| compound | symmetry | case | theory | remark | calculated smallest direct gap [eV] | measured |
|---|---|---|---|---|---|---|
| AgBiOCl₂ | Cmcm | freestanding sheet, layer count 1 | HSE06@PBE | - | 2.608 | - |
| NaLi2Sc3N3Cl3 | Cm | (010) surface, 10.0 Å film | HSEsol | - | 3.470 | - |
| As₂Se₃ | C2/m | freestanding sheet, layer count 1 | HSE06@PBE | - | 1.400 | bulk As2Se3 (phase not stated): smallest direct gap 2.0 eV (single crystal, 300 K, optical absorption) |
| ordered Hf₀.₇₅Ti₀.₂₅S₀.₂₅Se₁.₇₅ | Cm | freestanding sheet, 2-layer-thick film | GGA-PBE | - | 0.309 | - |
| sodium tin nitride (NaSnN) | P6₃mc | - | r²SCAN | - | 1.815 | - |
| Ga5P4As | Imm2 | - | HSE06@PBE | - | 2.074 | GaP0.8As0.2 (alloy, F-43m): smallest direct gap 2.44 eV (polycrystal, 1e+17 carriers per cm³, 300 K, electroreflectance) |
| wurtzite HgS | P6₃mc | (112̄0) facet, d_slab = 6.2 Å | HSE | doubtful: the cells may differ in a second way, such as a distortion that only some of them made, so their differences needn't come from the stated change | 3.333 | bulk HgS (red HgS, P3121): band gap 2.1 eV |
| indium gallium nitride (InGa₂N₃) | Cmc2₁ | (1 0 0) facet, d_slab = 14.9 Å | HSE06@PBE | - | 2.286 | - |
| rock salt SrS | Fm3̄m | - | GLLB-SC | - | 5.450 | smallest direct gap 4.83 eV (NaCl structure, 2 K, at X) |
| ordered Sn₀.₅Ge₀.₅S₀.₅Se₁.₅ | Pm | freestanding sheet, layer count 1 | SCAN | - | 0.636 | - |
| In3TeSeS | Cm | - | HSE06@PBE | - | 0.846 | - |
| SC16 AlAs | - | (0 0 1) facet, d_slab = 7.0 Å | HSE06@PBE | - | 2.737 | bulk AlAs (zinc blende, F-43m): smallest direct gap 2.9 eV (photoresponse of surface barrier contact) |
| zinc blende ZnS | F4̄3m | (1 1 0) facet, d_slab = 9.6 Å | GGA-PBE | - | 2.342 | bulk ZnS (β, F-43m): band gap 3.54 eV (300 K) |
| ordered Si₀.₅Ge₀.₅ | Iba2 | (1 0 0) facet, 6.8 Å thick hydrogen-passivated film | rSCAN | - | 1.060 | - |
| AlBNP | Cm | (010) surface, 6.1 Å film | GGA-PBE | - | 1.252 | - |
| WSSe | P3̄m1 | freestanding sheet, 3-layer-thick film | PBE0@PBE | - | 2.887 | WSSe (alloy, P63/mmc): optical gap 1.77 eV (1 layer, micro-photoluminescence peak) |
| tantalum oxide (Ta₂O₅) | Cmmm | - | BLYP | - | 2.777 | Ta2O5 (Amm2): band gap 4.0 eV (powder, diffuse reflectance) |
| paraguanajuatite (Bi₂Se₃) | - | - | HSE | - | 0.586 | band gap 0.27 eV (tetradymite, 298 K) |
| Cd3Br4Cl2 | P-1 | sheet, 2 layers | LDA (VWN) | - | 3.016 | - |
| brucite MgH2O2 | P-3m1 | - | r²SCAN+D4 | - | 5.141 | - |
| Li4AuCuSb2 | R3m | (11-20) surface, 11.3 Å film | HSE06+D3(BJ) | - | 0.442 | - |
| ordered Sn₀.₅Ge₀.₂₅Si₀.₂₅ | R3m | (112̄0) facet, 6.4 Å thick hydrogen-passivated film | GGA-PBEsol | - | 1.227 | - |
| low cristobalite (SiO₂) | - | (0 0 1) facet, d_slab = 5.3 Å | HSE | - | 4.998 | bulk SiO2 (P42/mnm): optical gap 8.75 eV (single crystal, 290 K, optical absorption threshold) |
| lead telluride (PbTe) | - | slab model of the (001) surface, with a thickness of about 10 Å | HSE | - | 1.224 | - |